hafnium titanium nitride HfTi4N5 [R-3m], carbon on the nitrogen site (site 3 of 3), 20% C; AM05; D(E) averaged from about 0.4 eV below to about 0.4 eV above E_F 0.376 states/eV per atom
Hf4TiCrN6 [Cmmm]; rSCAN (remark: doubtful: it includes the strain energy of another functional's geometry); Hf2TiN3–Hf2CrN3 mixing energy (I4/mmm endmembers as reference) 1.411 meV per atom
AgCu3O2 [R-3m]; MACE-MPA-0 (machine-learned potential); average volume per atom 14.5 Å³ per atom
Pd2PtCo3O6 [C2/m], (100) surface, 6.3 Å film; optB88-vdW; D(E) averaged from about 0.2 eV below to about 0.2 eV above E_F 0.653 states/eV per atom
lanthanum chromium antimonide LaCrSb3 [Pbcm]; DFT-r2SCAN; D(E) averaged from about 0.4 eV below to about 0.4 eV above E_F 0.444 states/eV per atom; spin polarization near the Fermi level 15.60 %; highest spin moment of any atom 3.082 Bohr magnetons; vs measured: ordered moment = 1.91 μB (single crystal, for Cr, 10 K, neutron diffraction)
orthorhombic MgSiN2 [Pna21], (100) surface, 13.2 Å film; DFT-PBEsol; mean NN distance 1.791 Å; slab thickness between the outermost nuclei 11.62 Å; shortest interatomic distance d_min 1.645 Å
hcp Al [P63/mmc], (10-10) surface, 12.4 Å film; DFT-PBE; mean NN distance 2.807 Å; slab thickness between the outermost nuclei 10.37 Å; shortest interatomic distance d_min 2.791 Å
aluminum antimonide AlSb [F-43m], (110) facet, 13.2 Å film; DFT-PBE; surface energy 0.55 J m⁻²
C1 Hf4 N2 [I-4m2], tin on the hafnium site (4-fold site), 1 in 20; DFT-PBE; ΔE_sub 3.66 eV
Ge1 S2 Se2 Sn1, ultrathin sheet; PBE+D3+SOC; E_vac − E_VBM 6.05 eV
Ge1 Hf2 N8 Si2 Zr1 [C2]; AM05 (remark: doubtful); m_h* (harmonic average over directions) 1.370 m0
Se1 Te1 W1 [P-3m1], ultrathin sheet, 1 layer; r2SCAN+D3(BJ) (remark: doubtful); E_vac − E_VBM 5.49 eV
scandium gold tin germanide Sc2Au2SnGe [P-4m2], manganese on the scandium site (site 2 of 2), 1 in 8; r2SCAN+rVV10 (remark: doubtful: it includes the strain energy of another functional's geometry); ΔE_sub 2.22 eV
Z-phase NbCrN(100) slab, 4.5 Å film; DFT-r2SCAN (remark: doubtful); vacuum work function 4.09 eV
W5Mo intermetallic [Cmmm], (010) facet, 4.5 Å film; DFT (LDA) (remark: doubtful: it includes the strain energy of another functional's geometry); surface energy 3.39 J m⁻²
zinc-blende InSb [F-43m], (110) surface, 4.7 Å film; PBE+D3(BJ) (remark: doubtful: it includes the strain energy of another functional's geometry); surface energy 0.46 J m⁻²
sphalerite ZnTe(110) slab, 6.6 Å film; DFT-HSE06; computed minimum direct energy gap 2.639 eV; vs measured: bulk ZnTe (zinc blende, F-43m): band gap = 2.25 eV
magnesium gallium antimonide Mg6GaSb [Pmm2], neutral magnesium antisite on the antimony site, 32-atom cell, from the pure elements; rSCAN (remark: doubtful: it includes the strain energy of another functional's geometry); E_f 0.50 eV
C2 Hf3 N1 [I4/mmm], neutral carbon antisite on the nitrogen site, 30-atom cell; DFT-PBEsol; D(E) averaged from about 0.4 eV below to about 0.4 eV above E_F 0.189 states/eV per atom
yttrium tantalum oxide YTaO4 [P21], (100) facet, 10.2 Å film; DFT-PBEsol; electron affinity (EA) 3.80 eV
InGaAl2Sb4 [R3m], (11-20) surface, 11.0 Å film; DFT-PBEsol; E_vac − E_VBM 4.71 eV
TaNbN2 [Imm2]; r2SCAN+SOC; D(E) averaged from about 0.4 eV below to about 0.4 eV above E_F 0.062 states/eV per atom
aluminum tantalum oxide AlTaO4, (001)-oriented film, about 10 Å thick, with Se for the outermost O; DFT-PBEsol; mean NN distance 1.980 Å; separation of the outermost nuclei along the surface normal 10.71 Å; first-neighbor distance from a substitutional site to the film's host atoms 2.466 Å
β-GaSe; PBE+D3 (remark: doubtful: it includes the strain energy of another functional's geometry); ΔH_f -0.60 eV atom⁻¹; vs measured: GaSe (phase not stated): formation enthalpy = -145 kJ/mol, or -0.7514 eV/atom (single crystal, 298.15 K, combustion and synthesis calorimetry)
Co2NiCu intermetallic [C2/m]; LAK; net spin moment 1.09 μB per atom
alpha-PbF2 [Pnma]; DFT-PBEsol; unit-cell parameter a 6.398 Å; lattice parameter b 3.861 Å; cell length c 7.651 Å; calculated density 8.617 g/cm^3; mean NN distance 2.438 Å; shortest interatomic distance d_min 2.429 Å; vs measured: a = 6.447, b = 3.902, c = 7.651 Å (cotunnite (alpha), powder, 300 K, Pnma setting, x-ray diffraction, on the paper's own axes), density = 8.24 g/cm³ (orthorhombic, 298 K)
MoPt2-type VPt2(010) slab, 3.8 Å film; DFT-PBEsol (remark: doubtful: it includes the strain energy of another functional's geometry); surface energy 2.95 J m⁻²
cubic SnP, germanium on the phosphorus site, 1 in 16; DFT-PBEsol; unit-cell parameter a 5.520 Å; ⟨d_NN⟩ (dopant site, 6-fold coordination) 2.790 Å; lattice volume change on a per-atom basis 0.432 %
FeB-type HfSi, niobium on the hafnium site, 25% Nb; DFT-r2SCAN; D(E) averaged from about 0.4 eV below to about 0.4 eV above E_F 0.341 states/eV per atom
calcium boride CaB6 [Pm-3m], (110) facet, 5.9 Å film; DFT-PBE (remark: doubtful); vacuum work function 5.06 eV; vs measured: CaB6 (Pm-3m): work function = 2.86 eV (thermionic emitter)
B1 Ca3 N3(110) slab [P4/mmm], 7.5 Å film; DFT-PBEsol; surface energy 0.66 J m⁻²
Ag4 Cs1 K3 Te8 Ti2 [Amm2]; DFT-r2SCAN; computed bandgap energy 1.07 eV